DFT results

Crystal, Space group, System, Functional, Remark, Result, measured
AlB2N2P, I-4m2, -, r2SCAN, without LO-TO splitting, highest Γ-point phonon frequency 957 1/cm, -
Y2AgAl7, "P-4m2, no. 115", -, HSE06, doubtful: it includes the strain energy of another functional's geometry, formation energy per atom -0.3 eV atom⁻¹, -
Sc2GaP, Cmcm, -0.5% biaxial strain in the (001) plane, MACE-MPA-0 (machine-learned potential), -, cell volume per atom 20 Å^3/atom, -
FeNi3Al4, P4/mmm, "+2.4% biaxial strain in the (100) plane, other dimensions held", HSE06, without LO-TO splitting, highest Γ-point phonon frequency 404 1/cm, -
SO2, P212121, at 8 GPa, HSE06+D3(BJ), -, cell volume per atom 13 Å^3/atom, "SO2 (Aea2) at ambient pressure: volume = 18.45 Å³/atom (143 K, diffraction)"
Na2ZnSnS4, "I-42m, no. 121", -, PBEsol, -, static relative permittivity 7, -
YIrInGa4, P4/mmm, -, MS2, -, DOS within ~0.2 eV of EF 0.280 states/eV per atom, -
Ru2Rh4In5Ga, "I4mm, no. 107", -, PBEsol, without LO-TO splitting, highest Γ-point phonon frequency 233 1/cm, -
HgBe2S2Se, "R3m, no. 160", -, PET-OMAD-S (machine-learned potential), -, cell volume per atom 18 Å^3/atom, -
NbVO5, "Ama2, no. 40", (001)-plane biaxial strain: +2.4%, MACE-MPA-0 (machine-learned potential), -, ΔE vs. the undeformed cell 3.326 meV/atom; mean in-plane stress (negative in compression) 1.075 GPa, -
cubic Li3Sb, -, [110]–[001] shear strain: +1.2%, PBEsol, -, ΔE vs. the undeformed cell 0.386 meV/atom; σ_shear 0.604 GPa, -
CuCo5, "P-62m, no. 189", -, PET-OMat-S (machine-learned potential), -, compression modulus 178 GPa, -
Gd3GaO, "Pm-3m, no. 221", -, MACE-MPA-0 (machine-learned potential), not the ground state, formation energy per atom -1.4 eV atom⁻¹, -
LaSe2, "Immm, no. 71", -, r2SCAN, -, cell volume per atom 30 Å^3/atom, -
TiNbGaC, P-6m2, -, r2SCAN, -, cell parameter a 3.084 Å; lattice parameter c 13.54 Å; ρ_calc 6.625 g/cc; average nearest-neighbor distance 2.305 Å, -
cubic BaSnO3, -, -, RS-DDH, -, calculated band gap Eg 3.1 eV, "band gap = 2.95 eV (cubic perovskite, single crystal, optical transmission)"